First-principles data

α-Pt2Si by MACE-MPA-0 (machine-learned potential) (remark: doubtful) -> volume per atom 15.6 Å^3/atom; vs lab value: volume = 15.49 Å³/atom (diffraction)
YGa [Cmcm] by PET-OMAD-S (machine-learned potential) -> volume per atom 23.1 Å^3/atom; vs lab value: volume = 23.79 Å³/atom (diffraction)
B6P2AsSb3 [P3m1], -1.6% biaxial strain in the (10-10) plane by HSE06 hybrid DFT -> volume per atom 14.6 Å^3/atom
clausthalite (PbSe) by HSE06 hybrid DFT -> volume per atom 29.4 Å^3/atom; vs lab value: volume = 28.45 Å³/atom (120 K, diffraction)